First-principles data

According to r2SCAN+SOC, Zr4Au (space group I4/mmm) has a density of states within about 0.2 eV of the Fermi level of 0.894 states/eV per atom.
According to HSE12s, ScZr4Zn (space group Cmmm) has a density of states within about 0.2 eV of the Fermi level of 0.878 states/eV per atom.
At the r2SCAN+SOC level, A15 Mo3Sn (space group Pm-3n) shows a density of states within about 0.2 eV of the Fermi level of 0.565 states/eV per atom.
At the TPSS level, white tin (Sn) (ε = +3% along [110], all other strain components zero) shows a density of states within about 0.2 eV of the Fermi level of 0.505 states/eV per atom and a mean Fermi velocity of 12.49 10⁵ m/s.
According to r2SCAN, Ca3Ag2Al (space group Cmmm) has a density of states within about 0.2 eV of the Fermi level of 0.535 states/eV per atom, a Drude plasma energy (mean over directions) of 4.303 eV and a resistivity times mean free path, ρλ (mean over directions) of 18.11 10⁻¹⁶ Ω m².
At the LDA level, LaRuIrB2 (space group I-4m2) (on the lattice of LaRuCoB2) shows a density of states within about 0.2 eV of the Fermi level of 0.498 states/eV per atom.
At the MS2 level, TiAg2 (space group P6/mmm) shows a density of states within about 0.2 eV of the Fermi level of 0.785 states/eV per atom and a mean Fermi velocity of 4.054 10⁵ m/s.
At the PBEsol level, A15 Ta3Au (uniaxial [001] strain of +0.5%) shows a density of states within about 0.2 eV of the Fermi level of 1.471 states/eV per atom, an energy relative to the unstrained cell of 0.456 meV/atom and a uniaxial stress, positive in tension of 1.752 GPa.
According to HSE06, Ti3W (space group Immm) has a density of states within about 0.2 eV of the Fermi level of 0.784 states/eV per atom and a mean Fermi velocity of 3.698 10⁵ m/s.
According to MS2, AgCu2I4 (space group I-4) has a density of states within about 0.2 eV of the Fermi level of 0.801 states/eV per atom.
At the HISS level, HfNi5 (space group Cmmm) ((100)-plane biaxial strain: +3%) shows a density of states within about 0.2 eV of the Fermi level of 0.378 states/eV per atom, an energy relative to the unstrained cell of 16.15 meV/atom and a mean in-plane stress, positive in tension of 6.671 GPa.
At the rev-vdW-DF2 level, VNiSi (space group Imma) shows a density of states within about 0.2 eV of the Fermi level of 0.824 states/eV per atom.
At the HSE06 level, CaNiCuSi (space group P-6m2) shows a density of states within about 0.2 eV of the Fermi level of 0.361 states/eV per atom.
According to LDA, TiSn2Se6 (space group R-3) has a density of states within about 0.2 eV of the Fermi level of 0.493 states/eV per atom.
Experimentally, unstrained SrRuO3 (Pnma) has an ordered moment of 1.4 μB (for Ru, neutron powder diffraction). At the mBEEF level, tetragonal perovskite SrRuO3 (space group I4/mcm) (uniaxial [001] strain of +1%) shows a density of states within about 0.2 eV of the Fermi level of 0.245 states/eV per atom, a spin polarisation near the Fermi level of -96.43 %, a largest spin moment on one atom of 1.406 μB, an energy relative to the unstrained cell of 0.699 meV/atom and a uniaxial stress, positive in tension of 2.258 GPa.
According to LDA, Heusler ScCu2In (space group Fm-3m) (+2% biaxial strain in the (001) plane, other dimensions held) has a density of states within about 0.2 eV of the Fermi level of 0.364 states/eV per atom, a mean Fermi velocity of 5.912 10⁵ m/s, an energy relative to the unstrained cell of 9.657 meV/atom and a mean in-plane stress, positive in tension of 4.846 GPa.